Experiment gives SnTe (Fm-3m) a band gap of 0.18 eV (NaCl type, 300 K). At the PBE level, rock-salt tin telluride (Fm-3m) (remark: doubtful: the gap is so narrow that the bands may be crossed or inverted) shows a computed band-gap energy of 0.0 eV. According to HSE06@PBE, Ge5Si7 (Cm) (+0.5% biaxial strain in the (001) plane) has a computed band-gap energy of 1.0 eV. At the PBEsol level, InBNSb (R3m) shows a computed band-gap energy of 0.0 eV. In the lab, W0.5Mo0.5Se2 (monolayer, P63/mmc) shows an optical gap of 1.65 eV (monolayer, 12 K, photoluminescence). According to GW (G0W0 from PBE), ordered W0.5Mo0.5Se2 (P-6m2) has a computed band-gap energy of 1.2 eV. According to rev-vdW-DF2, ordered W0.25Mo0.75Te2 (Pmm2) (+1.6% biaxial strain in the (010) plane, other dimensions held) has a computed band-gap energy of 0.7 eV. According to PBE, a 2D form of PbTiS3 has a computed band-gap energy of 0.0 eV. At the PBE0@PBE level, ordered Sn0.125Ge0.125Si0.75 (P-42m) (at 2 GPa) shows a computed band-gap energy of 1.2 eV. At the optB88-vdW level, NbCl4 (C2/m) (at 1 GPa) shows a computed band-gap energy of 0.9 eV. At the r²SCAN level, titanium orthosilicate (TiSiO4) (Cmmm) shows a computed band-gap energy of 1.4 eV. According to LDA, ordered ZnS0.6Te0.4 (R3m) (-2% uniaxial strain along [11-20]) has a computed band-gap energy of 0.0 eV. As measured, SiC (3C, F-43m) at ambient pressure has a band gap of 2.2 eV (298 K). According to PW91, 3C-SiC (F-43m) (at 7.5 GPa) has a computed band-gap energy of 1.4 eV. According to r²SCAN, ordered Al0.25Ga0.75Sb (P-43m) has a computed band-gap energy of 0.4 eV. In experiments on unstrained InGaZnO4 (R-3m), the band gap is 3.5 eV (single crystal). According to HSEsol, InGaZnO4 (R3m) (-2% biaxial strain in the (0001) plane) has a computed band-gap energy of 2.9 eV. At the optB88-vdW level, CuIn3 (C2/m) shows a computed band-gap energy of 0.0 eV. At the TPSS level, CdSnTeSe (P-6m2) shows a computed band-gap energy of 0.0 eV. At the vdW-DF-cx level, TlMgLaMoO6 (F-43m) (on the lattice of KMgLaMoO6) shows a computed band-gap energy of 1.0 eV. At the PBEsol+SOC level, a 2D form of germanium selenide (GeSe) shows a computed band-gap energy of 0.8 eV. According to SCAN, SrAg4Sb2 (R-3m) has a computed band-gap energy of 0.0 eV. According to PBEsol, ordered Sc0.5Al0.5N (P4/mmm) (+4.5% shear strain between [100] and [001]) has a computed band-gap energy of 0.4 eV. In experiments on AlAs (zinc blende, F-43m), the band gap is 2.15 eV (300 K, indirect). At the HSE06 level, wurtzite aluminum arsenide shows a computed band-gap energy of 2.4 eV. According to PBEsol, BaSnZr2O6 (P4/mmm) has a computed band-gap energy of 3.1 eV. Measurements on BN (hexagonal layered, P63/mmc) find a band gap of 6.08 eV (two-photon excitation spectroscopy). At the HSE06 level, wurtzite boron nitride shows a computed band-gap energy of 6.6 eV. According to PBEsol0, YScInN3 (Cm) (+4.5% shear strain between [001] and [010]) has a computed band-gap energy of 2.6 eV. According to PBEsol+D3(BJ), Ca2NI (R-3m) (-1% uniaxial strain along [11-20]) has a computed band-gap energy of 2.1 eV. According to LDA, W2MoO9 (Cmmm) (remark: doubtful: the gap is so narrow that the bands may be crossed or inverted) has a computed band-gap energy of 0.1 eV. Measurements on CdF2 (Fm-3m) find a band gap of 7.8 eV (an indirect gap, at an unstated temperature). According to HSE06@PBE, fluorite cadmium fluoride (Fm-3m) has a computed band-gap energy of 4.9 eV. According to HSE06@PBE, Li2TaNbO6 (R-3) (at 9 GPa) has a computed band-gap energy of 4.9 eV. In experiments on BP (F-43m), the band gap is 2.0 eV (zinc blende). According to GW (G0W0 from PBE), zinc-blende boron phosphide has a computed band-gap energy of 1.9 eV. According to HSEsol, a 2D form of ordered Zr0.5Ti0.5SnS4 has a computed band-gap energy of 1.6 eV. According to HSE06, In3Ag5O4 (Cm) (remark: doubtful: the step to a band edge, which was taken from another method's bands, may not hold here) has a computed band-gap energy of 0.5 eV. According to r2SCAN0, HfSn3O6 (P4/mmm) has a computed band-gap energy of 3.8 eV. According to rSCAN, ordered PbZr0.5Ti0.5O3 (P4mm) has a computed band-gap energy of 2.8 eV.